First-principles data

- tantalum monoarsenide [I4$_{1}$md, No. 109]: PBEsol lattice constant a 3.432 Å, lattice constant c 11.60 Å, density 12.44 g/cm³, mean distance to the nearest neighbour 2.597 Å, shortest distance from Ta to its first shell of neighbours 2.597 Å, longest distance from Ta to its first shell of neighbours 2.607 Å; vs observed: a = 3.435, c = 11.641 Å (body-centred tetragonal NbAs type, literature crystal structure determination)
- vanadium diantimonide [I4/mcm, No. 140], under biaxial strain of -2% in the (110) plane: PBEsol lowest optical phonon at the zone centre (negative if imaginary) 110.4 cm⁻¹
- Ca$_{3}$Ag$_{2}$Al [P4/mmm, No. 123]: HSE06 lowest optical phonon at the zone centre (negative if imaginary) 59.02 cm⁻¹
- Ca6Se3Te2S [C2/m]: r2SCAN computed band gap 2.24 eV
- ordered Cd$_{0.5}$Mg$_{0.5}$Se [P4/mmm, No. 123]: r2SCAN lowest optical phonon at the zone centre (negative if imaginary) 57.90 cm⁻¹
- MgCd$_{3}$Zn$_{2}$O$_{6}$ [P3m1, No. 156]: PBEsol bulk modulus 114 GPa
- paramontroseite vanadium(IV) oxide [Pnma, No. 62], under biaxial strain of -1.2% in the (010) plane: PBEsol+DMFT largest lasting moment of a d shell in the paramagnet 0.682 μB, largest instantaneous moment of a d shell 1.584 μB, mass enhancement of the quasiparticles 2.059
- MgLaScIn [Imm2, No. 44]: r²SCAN+SOC computed band gap 0.00 eV
- ordered TiSi$_{0.5}$Sn$_{0.5}$ [I$\bar{4}$m2, No. 119], in the Ti$_{2}$AlSn lattice: PET-OMat-S (machine-learned potential) lowest optical phonon at the zone centre (negative if imaginary) 101.8 cm⁻¹
- Al$_{3}$NP$_{2}$ [Imm2, No. 44]: vdW-DF2 volume 17.4 Å³/atom
- ordered AgAlS$_{0.5}$Te$_{0.5}$Se [C2, No. 5]: TASK mean electron mass 0.21 m_e
- BaSrAg4S4 [C2/m]: HSE12 bulk modulus 56 GPa
- PdCu7 [Fm-3m]: PET-OMat-S (machine-learned potential) (remark: without LO-TO splitting) top optical phonon 260 cm-1
- Nb2Ru [P-3m1], at 6 GPa: r2SCAN (remark: without LO-TO splitting) top optical phonon 257 cm-1
- ordered Mg$_{0.25}$Cd$_{0.25}$Zn$_{0.5}$Te$_{0.25}$Se$_{0.75}$ [Cm, No. 8], strained +1.5% in shear between [010] and [001]: LDA energy relative to the unstrained cell 0.385 meV/atom, shear stress 0.332 GPa
- VS [Pnma], +1% biaxial strain in the (001) plane, other dimensions held: PBEsol lowest optical phonon at the zone centre (negative if imaginary) 119.6 cm⁻¹
- GeSi$_{2}$ [P$\bar{3}$m1, No. 164], (0001) biaxial strain, ε$_{∥}$ = +1%, ε$_{⊥}$ = 0: WC energy relative to the unstrained cell 2.767 meV/atom, mean in-plane stress, positive in tension 2.099 GPa
- VCoSi [P$\bar{6}$2m, No. 189]: SCAN net moment 0.41 μB/atom
- MgPb$_{3}$Se$_{3}$Te [R3m, No. 160]: GFN1-xTB (tight binding) volume 27.9 Å³/atom
- Ta2Nb4MoW5 [Cm]: SevenNet-l3i5 (machine-learned potential) energy of formation -0.07 eV/atom
- NaIrS$_{2}$ [R3m, No. 160]: PBEsol energy of formation -0.73 eV/atom
- delafossite copper(I) gallium oxide, under 5 GPa pressure: r2SCAN lowest optical phonon at the zone centre (negative if imaginary) 132.0 cm⁻¹, mean electronic relative permittivity 5.523, long-wavelength refractive index (mean over directions) 2.350, birefringence (extraordinary less ordinary index) -0.327
- Al$_{3}$PTe$_{2}$ [I4/mmm, No. 139]: HSE06 (remark: doubtful: it relaxed to a cell whose proportions differ from the given one's by over 8%) volume 23.4 Å³/atom
- carbon dioxide [R$\bar{3}$m, No. 166]: HSE06+D3 density 1.578 g/cm³, mean distance to the nearest neighbour 1.163 Å, shortest distance from C to its first shell of neighbours 1.163 Å, longest distance from C to its first shell of neighbours 1.163 Å; vs observed: CO2 (solid, Pa-3): density 1.53 g/cm³